Ge2Y2Te5 in No. 164, +1.5% equibiaxial strain in (0001), other strain components zero
functional: rVV10
average nearest-neighbour interatomic distance: 3.053 Å
d_min(Y–first shell): 3.009 Å
largest Y–ligand distance in the first coordination shell: 3.274 Å

LiBa2ReO6 in No. 225, using the LiSr2ReO6 cell parameters
functional: DFT (PBEsol)
ν (Hill average): 0.299
polycrystalline longitudinal sound velocity: 5.537 km/s
polycrystalline transverse sound velocity: 2.963 km/s
θD from the mean sound velocity: 431.5 K

PdNiGeSi in No. 6, sheared by +5.4% between the [100] and [010] axes
functional: DFT (PBEsol)
density of states within about 0.2 eV of the Fermi energy: 0.264 states/eV per atom

awaruite (FeNi3)
functional: DFT (PBE)
magnetic moment: 1.18 μB/atom
experiment: saturation moment per atom 1.22 μB (single crystal, 300 K, atomically ordered, volume magnetization)

ScGaGeSiO7 in P1
functional: DFT (PBEsol)
min. optical phonon freq. at Γ (imag. as negative): 124.4 cm-1
mean high-frequency relative permittivity: 3.738
long-wavelength index of refraction (isotropic average): 1.933

PrRu3C2 in No. 191
functional: DFT (PBE)
average volume per atom: 12.7 A^3/atom

BaSn2P2 in No. 139
functional: DFT (PBEsol)
average volume per atom: 27.3 A^3/atom

Ga2Al3P2As3 in No. 44, biaxially strained by -2% in the (100) plane
functional: PET-OMAD-S+D3(BJ) (machine-learned potential)
strain-induced change in total energy: 8.042 meV/atom
direction-averaged in-plane stress σip (positive for tension): -3.072 GPa

NiO in No. 166
functional: optB88-vdW+U
largest single-site spin moment (m_max): 1.694 μ_B
experiment: ordered moment 2 μB (rhombohedral, for Ni, neutron diffraction)

Li8SrCaB4O12 in No. 10
functional: MACE-MPA-0 (machine-learned potential)
average volume per atom: 10.7 A^3/atom

β-TiBr3 in No. 193, biaxially strained by +3.6% in the (0001) plane
functional: PBE+D3(BJ)
lattice strain Δd/d0 of the (0001) planes: -0.396 %

WMo3S8 in No. 187, biaxially strained by -2.4% in the (0001) plane
functional: DFT-LDA
min. optical phonon freq. at Γ (imag. as negative): 27.89 cm-1

SnMgO2, sheet, +1% biaxial strain in its plane
functional: DFT-LDA
remark: doubtful: it relaxed to a cell whose proportions differ from the given one's by over 8%
electron affinity χ: 3.06 eV

HfTaN2 in No. 187, uniaxial [0001] strain of +0.5%
functional: DFT (PBEsol)
average volume per atom: 10.9 A^3/atom

La2O3 in No. 191, biaxially strained by -1% in the (0001) plane
functional: r2SCAN meta-GGA
average volume per atom: 22.5 A^3/atom
experiment: unstrained La2O3 (Ia-3): volume 18.62 Å³/atom (diffraction)

Au4PbGeP4 in No. 38
functional: DFT (PBEsol)
density of states within about 0.2 eV of the Fermi energy: 0.333 states/eV per atom